Simulation summary

ε-hafnium dihydride in I4/mmm was studied in PBE, where its product of resistivity and electron mean free path in the ab plane equals 19.49 10⁻¹⁶ Ω m² and its ρλ along the c-axis equals 17.95 10⁻¹⁶ Ω m².

In experiments on Li (P63/mmc), the Debye temperature is 355 K (hcp, calorimetric). In experiments on Li (Im-3m), the transverse speed of sound is 2.3 km/s (polycrystal, 295 K, ultrasonic pulse-echo). In experiments on Li (bcc, Im-3m), the Poisson's ratio is 0.362 (298 K, annealed) and the longitudinal speed of sound is 6030 m/s, or 6.03 km/s (293 K). hcp lithium was studied in PBEsol, where its product of resistivity and electron mean free path in the ab plane equals 9.790 10⁻¹⁶ Ω m², its ρλ along the c-axis equals 9.333 10⁻¹⁶ Ω m², its Poisson's ratio (Voigt–Reuss–Hill average) equals 0.352, its polycrystalline longitudinal sound velocity equals 5.868 km/s, its aggregate shear-wave velocity V<sub>S</sub> equals 2.806 km/s and its Debye temperature from elastic wave velocities equals 345.8 K.

Within PBE+D3(BJ), 3R-niobium diselenide is found to have a product of resistivity and electron mean free path in the ab plane of 11.68 10⁻¹⁶ Ω m² and a ρλ along the c-axis of 61.25 10⁻¹⁶ Ω m².

Within PBEsol, Nb2TiN3 in I4/mmm is found to have a product of resistivity and electron mean free path in the ab plane of 4.634 10⁻¹⁶ Ω m², a ρλ along the c-axis of 6.720 10⁻¹⁶ Ω m², a Poisson's ratio (Voigt–Reuss–Hill average) of 0.275, a polycrystalline longitudinal sound velocity of 8.562 km/s, an aggregate shear-wave velocity V<sub>S</sub> of 4.769 km/s and a Debye temperature from elastic wave velocities of 730.8 K.

Within PBE, TiCoIrAl in P4mm (on the lattice of TiCoNiAl) is found to have a product of resistivity and electron mean free path in the ab plane of 12.40 10⁻¹⁶ Ω m² and a ρλ along the c-axis of 51.99 10⁻¹⁶ Ω m².

Mo1 N2 W1 in P3m1 was studied in PBE, where its product of resistivity and electron mean free path in the ab plane equals 10.89 10⁻¹⁶ Ω m² and its ρλ along the c-axis equals 7.265 10⁻¹⁶ Ω m².

Within PBE, 3R-calcium disilicide is found to have a product of resistivity and electron mean free path in the ab plane of 48.05 10⁻¹⁶ Ω m² and a ρλ along the c-axis of 37.69 10⁻¹⁶ Ω m².

Within PBE+D3(BJ), dicalcium nitride (Ca<sub>2</sub>N) in R-3m is found to have a product of resistivity and electron mean free path in the ab plane of 21.70 10⁻¹⁶ Ω m² and a ρλ along the c-axis of 214.0 10⁻¹⁶ Ω m².

Within PBE, Au1 Bi1 Ni1 Sn1 in P3m1 is found to have a product of resistivity and electron mean free path in the ab plane of 9.874 10⁻¹⁶ Ω m² and a ρλ along the c-axis of 15.82 10⁻¹⁶ Ω m².

Within PBEsol, hcp magnesium in P6<sub>3</sub>/mmc is found to have a product of resistivity and electron mean free path in the ab plane of 9.828 10⁻¹⁶ Ω m² and a ρλ along the c-axis of 8.916 10⁻¹⁶ Ω m².

C1 Hf1 N1 Nb1 in R3m was studied in PBEsol, where its product of resistivity and electron mean free path in the ab plane equals 7.772 10⁻¹⁶ Ω m² and its ρλ along the c-axis equals 13.65 10⁻¹⁶ Ω m².

C1 N1 Ti1 V1 in R3m (lattice fixed to that of TiNbCN) was studied in PBEsol, where its product of resistivity and electron mean free path in the ab plane equals 8.648 10⁻¹⁶ Ω m² and its ρλ along the c-axis equals 16.09 10⁻¹⁶ Ω m².

Al2 Pt1 Rh1 in P4/mmm (lattice fixed to that of RhNiAl<sub>2</sub>) was studied in PBE, where its product of resistivity and electron mean free path in the ab plane equals 8.815 10⁻¹⁶ Ω m² and its ρλ along the c-axis equals 7.474 10⁻¹⁶ Ω m².

PtTe2 in P-3m1 was studied in PBE+D3(BJ), where its product of resistivity and electron mean free path in the ab plane equals 14.76 10⁻¹⁶ Ω m² and its ρλ along the c-axis equals 16.48 10⁻¹⁶ Ω m².

Within PBEsol, Al2 Ir1 Pt1 in P4/mmm (lattice fixed to that of CoPtAl<sub>2</sub>) is found to have a product of resistivity and electron mean free path in the ab plane of 10.91 10⁻¹⁶ Ω m² and a ρλ along the c-axis of 8.620 10⁻¹⁶ Ω m².

anti-CdI2-type dititanium oxide in P-3m1 (under 4 GPa pressure) was studied in PBEsol, where its product of resistivity and electron mean free path in the ab plane equals 22.06 10⁻¹⁶ Ω m² and its ρλ along the c-axis equals 10.44 10⁻¹⁶ Ω m².